GGA-PBEsol predicts that B2 ZnAu has a volume of 15 Å³/atom. In the lab, it shows a volume of 16.23 Å³/atom (diffraction).

revPBE gives NbYO4 (P-4m2) (at 12 GPa) a hole mass (harmonic mean over directions) of 1.356 m_e.

r2SCAN+rVV10 gives h-BN (P6_3/mmc) (-3% biaxial strain in the (0001) plane) a volume of 8 Å³/atom. As measured, unstrained BN (P63/mmc) has a volume of 9.04 Å³/atom (diffraction).

PET-OMat-S (machine-learned potential) predicts that Ni5PtFeMn (Pmm2) has a volume of 12 Å³/atom.

PET-MAD-S 1.6 (machine-learned potential) predicts that AlMgLiF6 (P312) (remark: without LO-TO splitting) has a highest zone-center phonon frequency of 578 cm-1.

CHGNet 0.3.0 (machine-learned potential) predicts that Ca2NI (R-3m) (-2% uniaxial strain along [11-20]) has an energy relative to the unstrained cell of 2.285 meV/atom and a uniaxial stress, positive in tension of -1.582 GPa.

HSE06@PBE predicts that Pb2Cs2Cl3Br3 (P4mm) has a computed smallest direct gap of 2.678 eV. Experimentally, CsPbBr1.5Cl1.5 (alloy, Pnma) has a band gap of 2.6 eV (diffuse reflectance).

PET-OMat-S (machine-learned potential) predicts that FeAl2F9 (P-3m1) (-2% biaxial strain in the (0001) plane) has a volume of 13 Å³/atom.

PBE+D3(BJ) gives 2H-PbI2 (P-3m1) (-2.25% biaxial strain in the (0001) plane, other dimensions held) (remark: without LO-TO splitting) a highest zone-center phonon frequency of 117 cm-1. Experimentally, PbI2 (layered hexagonal, P-3m1) has a highest zone-centre phonon of 94.1 cm⁻¹ (film, 300 K, Raman).

TPSS gives Sr2TiSnO6 (P4/mbm) (on the lattice of Sr2HfSnO6) a computed smallest direct gap of 1.909 eV.

DFT-LDA gives Nb4Ta2C3 (C2/m) (C2/m order with 50% unlike pairs) a lattice constant a of 11.19 Å, a lattice constant b of 3.087 Å, a lattice constant c of 7.257 Å, a density of 10.51 g/cm³, a mean distance to the nearest neighbour of 2.164 Å and a β of the conventional cell of 103.9 °.

GGA-PBEsol predicts that W3NbGe2Si6 (Cm) has a volume of 14 Å³/atom.